At the PET-MAD-S 1.6 (machine-learned potential) level, Ti2Nb3Ru5 [P4/mmm] shows a bulk elastic modulus of 177 GPa.
According to GGA-PBEsol, B2 LuZn [Pm-3m] (-2.4% biaxial strain in the (001) plane) has a D(E) averaged from about 0.2 eV below to about 0.2 eV above EF of 0.872 states/eV per atom, a ⟨vF⟩ of 3.733 10⁵ m/s, a strain energy Es of 7.276 meV per atom and a mean in-plane stress σ∥ (positive = tensile) of -2.476 GPa.
According to WC, 8H-SiC [P63mc] ((11-20) in-plane biaxial strain of -2.4%) has a computed bandgap of 1.37 eV. In the lab, unstrained SiC (8H, P63mc) shows a band gap of 2.86 eV (indirect, exciton gap).
According to DFT-LDA, α-Mn2O3 [Ia-3] has a largest atomic spin magnetic moment of 3.450 Bohr magnetons. Experimentally, Mn2O3 (Pbca) has an ordered moment of 3.1 μB (for Mn, 2 K, neutron powder diffraction).
According to DFT-LDA, Sc2S3 [Fddd] ((001) in-plane biaxial strain of +2.4%) has a computed bandgap of 0.87 eV. Measurements on unstrained Sc2S3 (Fddd) find a band gap of 2.78 eV.
According to DFT-LDA, CoAgCu2 [P2/m] has a softest optical mode frequency at q = 0 (negative if unstable) of 86.81 cm^-1.
At the r²SCAN level, CdTiTeO6 [P-31c] shows a density of 5.730 g cm⁻³, a mean nearest-neighbour distance of 1.976 Å, a lattice parameter along the a axis of 5.168 Å and a lattice parameter c of 9.620 Å.
According to r²SCAN, Sc5Ni [C2/m] (at 8 GPa) has a mean atomic volume of 19.6 Å3/atom.
At the r²SCAN level, Rh2AgGe [Fm-3m] shows a D(E) averaged from about 0.4 eV below to about 0.4 eV above EF of 0.467 states/eV per atom.
At the optB86b-vdW level, TaCo2Al5 [I4/mmm] (under an applied pressure of 6 GPa) shows a mean atomic volume of 13.1 Å3/atom.
At the GGA-PBEsol level, Ag2TlNbO4 [I-42m] shows a mean atomic volume of 16.2 Å3/atom.
According to GGA-PBEsol, La2IrIn8 [P4/mmm] (uniaxial strain ε = -1% along [110]) has a D(E) averaged from about 0.4 eV below to about 0.4 eV above EF of 0.401 states/eV per atom, a strain energy Es of 0.749 meV per atom and a uniaxial stress σ (positive in tension) of -0.994 GPa.
At the MACE-MPA-0+D3(BJ) (machine-learned potential) level, Bi4Ge3O12 [I4/mmm] shows a formation energy of -1.63 eV per atom.
According to rVV10, Ge2H6O2Se [Cmcm] has a softest optical mode frequency at q = 0 (negative if unstable) of -48.06 cm^-1.
According to GGA-PBEsol, Al4NP2Sb [Ima2] has a mean atomic volume of 19.2 Å3/atom.
According to r²SCAN, ZrAl3-type Pd3In [I4/mmm] (+0.5% biaxial strain in the (001) plane) has a lattice parameter along the a axis of 4.109 Å, a lattice parameter c of 15.25 Å, a density of 11.20 g cm⁻³, a mean nearest-neighbour distance of 2.798 Å, a d_min(Pd–first shell) of 2.793 Å and a longest Pd bond length in the first coordination shell of 2.906 Å.
At the GGA-PBEsol level, MoTi4N5 [I4/mmm] (at the lattice parameters of HfTi4N5) shows a bulk elastic modulus of 262 GPa.
According to r²SCAN, ZnPb4S3Se2 [I4/mmm] has an average electron effective mass of 0.35 m_e.
At the GGA-PBEsol level, MoAu5 [Cmmm] (remark: not the ground state) shows a D(E) averaged from about 0.2 eV below to about 0.2 eV above EF of 0.809 states/eV per atom, an electron spin polarization in an energy window around EF of -14.12 %, an isotropic shear modulus μ (Hill approximation) of 34.09 GPa, a Young's modulus (Voigt–Reuss–Hill average) of 96.02 GPa, a largest atomic spin magnetic moment of 1.390 Bohr magnetons and a Poisson's ratio (Voigt–Reuss–Hill average) of 0.408.
At the SCAN level, MnPt2Ni5 [Cmmm] shows a D(E) averaged from about 0.2 eV below to about 0.2 eV above EF of 0.685 states/eV per atom, an electron spin polarization in an energy window around EF of -45.97 % and a largest atomic spin magnetic moment of 3.727 Bohr magnetons.
At the GGA-PBEsol level, FeMn2Ni [P2/m] (at the lattice parameters of FePd2Ni) (remark: doubtful) shows a D(E) averaged from about 0.2 eV below to about 0.2 eV above EF of 1.769 states/eV per atom and an electron spin polarization in an energy window around EF of -2.83 %.
According to GGA-PBEsol, Cd2GeSiN4 [I-42m] has an average electron effective mass of 0.14 m_e.
At the r²SCAN level, FeCo3Pt [P21/m] (under an applied pressure of 12 GPa) shows a D(E) averaged from about 0.2 eV below to about 0.2 eV above EF of 0.711 states/eV per atom and a largest atomic spin magnetic moment of 3.015 Bohr magnetons.
According to PET-OMAD-S (machine-learned potential), Hf3Ir5 [Pbam] has a formation energy of -0.84 eV per atom.